Task: estimate the PBEsol result for Ga2Te5 (I4/m).
Answer: computed E_gap 0.73 eV
Experimentally, Ga2Te5 (I4/m) has a smallest direct gap of 1.36 eV (film, optical absorption corrected for scattering).

Q: What does HSE06 give for CsTlSnF6 (P312, No. 149)?
A: The computed E_gap is 6.10 eV.

Task: estimate the GW (G0W0 from r2SCAN) result for IF5 (Cmc21) (at 4 GPa).
Answer: computed E_gap 7.97 eV

Q: What does HSE06 give for Sr2MgO2I2 (C2/m) (-1% biaxial strain in the (001) plane)?
A: The computed E_gap is 4.48 eV.